First-principles data

Crystal & Symmetry & Case & observed & Theory & Atomic volume [A^3/atom] \\
\hline
ScGaO3 & Pm-3m & - & - & MACE-MPA-0+D3(BJ) (machine-learned potential) & 10.6 \\
Co2AgCu2 & R-3m & - & - & EAM (force field) & 12.9 \\
TiWCo4 & F-43m & biaxially strained by +1.5% in the (111) plane & - & DFT-PBE & 12.3 \\
Sr2HfNbO6 & P4/mmm & - & - & PET-OMAD-S (machine-learned potential) & 13.4 \\
ZnP4 & P41212 & - & - & MACE-MPA-0 (machine-learned potential) & 18.3 \\
SnSi2GeO8 & C2 & ε_[010] = +1.2%, uniaxial & - & DFT-PBEsol & 15.5 \\
PdCoSi4 & P4/mmm & - & - & DFT-PBEsol & 14.0 \\
Bi3Se4 & R-3m & ε_[1-100] = +1.6%, uniaxial & unstrained Bi3Se4 (R-3m): volume = 29.67 Å³/atom (diffraction) & DFT (LDA) & 27.4 \\
A15 V3Sb & Pm-3n & - & volume = 15.07 Å³/atom (diffraction) & DFT (r2SCAN) & 14.8 \\
carbon dioxide (CO2) & P2_13 & - & CO2 (Pa-3): volume = 14.82 Å³/atom (150 K, diffraction) & CHGNet 0.3.0 (machine-learned potential) & 13.1 \\
beta-MoSi2 & P6222 & +0.8% uniaxial strain along [1-100] & unstrained MoSi2 (I4/mmm): volume = 13.42 Å³/atom (diffraction) & PET-OMAD-S (machine-learned potential) & 13.3 \\
Ni2AgCu & Fm-3m & - & - & DFT-PBEsol & 12.2 \\
FeVO4 & Cmmm & - & FeVO4 (Cmcm): volume = 11.86 Å³/atom (diffraction) & MACE-MPA-0 (machine-learned potential) & 10.5 \\
LiZrNbAg & Pmm2 & +2% biaxial strain in the (100) plane & - & PET-OMat-S (machine-learned potential) & 18.8 \\
Fe6MnPt & P4/mmm & - & - & PET-OMat-S (machine-learned potential) & 12.0 \\
MnOsSn & P6_3/mmc & - & - & SevenNet-0 (machine-learned potential) & 16.8 \\
SnGe & Imm2 & biaxially strained by +1% in the (010) plane & - & DFT-PBE & 30.5 \\
Ru2Ir2Cu3Al7 & P4mm & biaxially strained by -1.2% in the (100) plane & - & PET-OMAD-S (machine-learned potential) & 12.9 \\
Rb2TlCrF6 & Fm-3m & - & - & PBE+U & 19.5 \\
γ-titanium aluminide & - & - & - & MACE-MPA-0 (machine-learned potential) & 16.1 \\
InGaAl2SbAs3 & Amm2 & - & - & MACE-MPA-0 (machine-learned potential) & 26.4 \\
GaAlBi2 & P-4m2 & - & - & WC & 31.8 \\
RbAu3S2 & C2/m & - & - & DFT-PBE & 30.0 \\
simple cubic antimony & - & P = 3 GPa & Sb (Pm-3m) at ambient pressure: volume = 31.55 Å³/atom (diffraction) & DFT-PBE & 28.4 \\